Simulation summary

[r²SCAN] InAl3B2N6 (P3m1, No. 156), under an applied pressure of 10 GPa: unit-cell edge length a = 2.961 Å, c lattice constant = 14.71 Å, calculated density = 4.479 g cm⁻³, ⟨d_NN⟩ = 1.723 Å
[r2SCAN+D3(BJ)] ZrTaS2Te2 (P3m1, No. 156), -1.2% axial strain in the [1-100] direction: unit-cell edge length a = 3.632 Å, c lattice constant = 12.80 Å, calculated density = 6.666 g cm⁻³, ⟨d_NN⟩ = 2.620 Å, shortest S nearest-neighbour distance = 2.491 Å, longest center-to-vertex distance in the S coordination polyhedron = 2.530 Å
[r2SCAN+D3(BJ)] C24H12B2N4S4 (P-1, No. 2), under an applied pressure of 1 GPa: unit-cell edge length a = 7.670 Å, unit cell dimension b = 8.136 Å, c lattice constant = 9.356 Å, calculated density = 1.614 g cm⁻³, ⟨d_NN⟩ = 1.231 Å, shortest C nearest-neighbour distance = 1.080 Å; vs observed: C24H12B2N4S4 (P-1): a = 7.803, b = 7.855, c = 9.867 Å (173 K, X-ray diffraction, on the paper's own axes)
[r²SCAN] Ta7V intermetallic (Pmmm, No. 47), -0.8% (100) biaxial strain: unit-cell edge length a = 3.300 Å, unit cell dimension b = 4.608 Å, c lattice constant = 9.173 Å, calculated density = 15.68 g cm⁻³, ⟨d_NN⟩ = 2.786 Å, shortest V nearest-neighbour distance = 2.730 Å
[r²SCAN] orthorhombic LaTiO3 (Pnma, No. 62), +1.6% axial strain in the [001] direction: unit-cell edge length a = 5.566 Å, unit cell dimension b = 7.861 Å, c lattice constant = 5.651 Å, calculated density = 6.307 g cm⁻³, ⟨d_NN⟩ = 2.105 Å, shortest O nearest-neighbour distance = 2.002 Å; vs observed: LaTiO3 (Pnma): a = 5.619, b = 7.916, c = 5.637 Å (290 K, X-ray diffraction, on the paper's own axes)
[r²SCAN] barium bismuth fluoride (BaBiF6) (R-3m, No. 166), under an applied pressure of 8 GPa: unit-cell edge length a = 7.352 Å, c lattice constant = 7.484 Å, calculated density = 6.545 g cm⁻³, ⟨d_NN⟩ = 2.184 Å, shortest Ba nearest-neighbour distance = 2.665 Å, longest center-to-vertex distance in the Ba coordination polyhedron = 2.826 Å
[GGA-PBEsol] samarium cobalt boride (SmCo3B2) (P6/mmm, No. 191), -2.4% axial strain in the [0001] direction: unit-cell edge length a = 5.102 Å, c lattice constant = 2.822 Å, calculated density = 9.104 g cm⁻³, ⟨d_NN⟩ = 2.170 Å, shortest Sm nearest-neighbour distance = 2.822 Å, longest center-to-vertex distance in the Sm coordination polyhedron = 2.946 Å; vs observed: unstrained SmCo3B2 (P6/mmm): a = 5.079 Å (298 K)
[r²SCAN] Nb3WFe2 (P4/mmm), spins ferromagnetic: unit-cell edge length a = 3.158 Å, c lattice constant = 9.347 Å, calculated density = 10.23 g cm⁻³, ⟨d_NN⟩ = 2.714 Å